First-principles data

Task: estimate the ωB97X result for N$_2$SrTi (P4/nmm).
Answer: computed bandgap energy 6.55 eV
Experiment gives it a band gap of 1.63 eV (polycrystal, optical absorption edge).

Q: What does TPSSh give for LiNbO3-type O$_3$TiZn (R3c) (-4.5% [0001] uniaxial strain)?
A: The computed smallest direct gap is 4.019 eV.
In the lab, unstrained O3TiZn (R-3) shows a band gap of 3.1 eV.

Q: What does HSE06 give for Ga2B2P3Sb (R3m) (on the lattice of Al2B2P3Sb)?
A: The computed bandgap energy is 1.23 eV.

Task: estimate the PBEsol result for KSeAsS (Cc).
Answer: average high-frequency dielectric constant 4.932 and directionally averaged long-wavelength refractive index 2.221

Task: estimate the r2SCAN+D4 result for CMg$_2$ (Fm$\bar{3}$m).
Answer: low-frequency dielectric constant 15.0

Task: estimate the r²SCAN result for Mo2Ru4AgAl (R-3m) (-1.2% uniaxial strain along [0001]).
Answer: density of states within about 0.2 eV of the Fermi energy 0.308 states/eV per atom, E$_{strain}$ 2.033 meV/atom and axial stress under uniaxial loading (tensile positive) -3.817 GPa

Task: estimate the HSE06 result for MoNb$_7$W$_4$ (I4/mmm).
Answer: computed bandgap energy 0.00 eV

Task: estimate the r²SCAN result for B$_4$NiZr (Cmmm).
Answer: V/N 8.9 Å³ per atom

Q: What does r²SCAN give for anti-ThCr2Si2-type BiLa$_2$O$_2$ (+1.6% isotropic strain within the (001) plane)?
A: The lattice parameter a is 4.143 Å, the c lattice constant is 14.07 Å, the density is 7.134 g/cm3, the avg. NN distance r$_{NN}$ is 2.658 Å, the min. La–1NN distance is 2.386 Å and the first-shell La bond distance (max.) is 2.386 Å.
When unstrained BiLa2O2 (I4/mmm) is measured, a = 4.084 Å (powder).

Task: estimate the r²SCAN result for Ba$_2$Ca$_6$La$_3$Sr (I4mm) (+1.5% isotropic strain within the (110) plane).
Answer: lattice parameter a 6.205 Å, c lattice constant 29.14 Å, density 3.019 g/cm3, avg. NN distance r$_{NN}$ 3.855 Å, min. Ca–1NN distance 3.715 Å and first-shell Ca bond distance (max.) 4.631 Å

Q: What does r2SCAN+SOC give for V4MoAl (P4/mmm)?
A: The density of states within about 0.4 eV of the Fermi energy is 0.915 states/eV per atom.

Q: What does PBEsol give for GaGeNi$_2$Sr$_2$ (P4mm)?
A: The density of states within about 0.2 eV of the Fermi energy is 0.793 states/eV per atom, the arithmetic mean of the Voigt and Reuss shear moduli is 19.19 GPa, the Young's modulus (Voigt–Reuss–Hill average) is 49.03 GPa, the C11 is 105.3 GPa, the C12 is 10.97 GPa and the C13 is 26.35 GPa.

Task: estimate the HSE12 result for NbTiZn$_4$ (F$\bar{4}$3m).
Answer: V/N 14.9 Å³ per atom

Q: What does HSEsol+SOC give for BeZnGe2P2As2 (P1)?
A: The orientationally averaged effective hole mass (harmonic average) is 0.220 m0, the arithmetic mean of the Voigt and Reuss shear moduli is 57.42 GPa, the Young's modulus (Voigt–Reuss–Hill average) is 140.7 GPa, the Γ-point frequency of the computational cell's topmost phonon branch is 576.8 1/cm, the BeGePAs–ZnGePAs mixing energy (Cc endmembers as reference) is 10.57 meV/atom and the Poisson's ratio from the Hill-averaged bulk and shear moduli is 0.225.

Task: estimate the SevenNet-l3i5 (machine-learned potential) result for Cd2Hg2SeS2Te (Pm) (-1% uniaxial strain along [010]) (remark: without LO-TO splitting).
Answer: top zone-centre optical mode 242 1/cm

Task: estimate the PBEsol+D3(BJ) result for AgBSe$_2$ (I$\bar{4}$2d).
Answer: enthalpy of formation -0.03 eV per atom

Task: estimate the PBEsol result for Br$_3$H$_2$ITl$_2$ (Fmm2).
Answer: bulk modulus B 16 GPa

Task: estimate the r²SCAN result for Zr3RhNi2 (P4/mmm).
Answer: V/N 16.8 Å³ per atom

Task: estimate the GFN1-xTB (tight binding) result for SiSn (P$\bar{6}$m2) (-2% isotropic strain within the (0001) plane).
Answer: V/N 26.6 Å³ per atom

Q: What does r²SCAN give for spinel Ga$_2$O$_4$Zn (Fd$\bar{3}$m) (-1% [111] uniaxial strain)?
A: The computed smallest direct gap is 3.391 eV.

Task: estimate the HSE06+BSE result for wurtzite BeS (at 16 gigapascals).
Answer: E$_b$^exc of the direct-exciton ground state 0.395 eV and RI at 589 nm (incl. excitons) 2.533

Task: estimate the vdW-DF2 result for Au$_2$CuNiSn$_2$ (Immm) (+0.75% [001] uniaxial strain).
Answer: density of states within about 0.2 eV of the Fermi energy 0.558 states/eV per atom

Task: estimate the PBEsol result for F$_6$FeNi (R$\bar{3}$).
Answer: density of states within about 0.2 eV of the Fermi energy 0.724 states/eV per atom, degree of spin polarisation around E$_F$ 99.93 %, arithmetic mean of the Voigt and Reuss shear moduli 33.88 GPa, Young's modulus (Voigt–Reuss–Hill average) 74.96 GPa, C11 64.76 GPa and C12 -11.59 GPa

Q: What does PBEsol give for GeSi$_2$Sn$_2$ (R3m) (-2.4% [0001] uniaxial strain)?
A: The computed bandgap energy is 0.00 eV.

Task: estimate the HSE06 result for AsMg$_2$Na$_2$Sb (P4mm).
Answer: computed bandgap energy 1.37 eV

Q: What does PBEsol give for AgSSb (C2/m)?
A: The arithmetic mean of the Voigt and Reuss shear moduli is 16.07 GPa, the Young's modulus (Voigt–Reuss–Hill average) is 42.49 GPa, the Poisson's ratio from the Hill-averaged bulk and shear moduli is 0.322, the longitudinal wave velocity of the polycrystalline aggregate is 3.094 km/s, the speed of sound (shear waves, polycrystal) is 1.587 km/s and the Debye temperature (elastic) is 186.9 K.

Q: What does LDA give for CuOSc$_2$ (R3m) (+1.5% isotropic strain within the (0001) plane)?
A: The V/N is 13.9 Å³ per atom.

Task: estimate the r²SCAN result for AgAl$_3$Ti$_2$ (Cmmm) (+1.5% isotropic strain within the (010) plane).
Answer: density of states within about 0.2 eV of the Fermi energy 0.470 states/eV per atom, E$_{strain}$ 4.582 meV/atom and half-trace of the in-plane stress tensor (compression negative) 2.944 GPa

Q: What does HSE06 give for V$_3$Zr (Fm$\bar{3}$m)?
A: The V/N is 15.2 Å³ per atom.

Q: What does BEEF-vdW give for anti-CdI2-type Ti2O (P-3m1) (+3% shear strain between [11-20] and [1-100])?
A: The density of states within about 0.2 eV of the Fermi energy is 0.359 states/eV per atom, the average band velocity magnitude at E$_F$ is 3.711 10⁵ m/s, the E$_{strain}$ is 3.968 meV/atom and the shear component of the stress tensor is 3.466 GPa.

Q: What does LDA give for Al$_2$BiGa$_2$P$_2$Sb (Pmm2)?
A: The lowest Γ-point phonon frequency excluding acoustic modes (imaginary reported as negative) is 50.12 1/cm.

Q: What does MS-B86bl give for Hf2In2N (R-3m) (at 12 GPa)?
A: The density of states within about 0.2 eV of the Fermi energy is 0.352 states/eV per atom.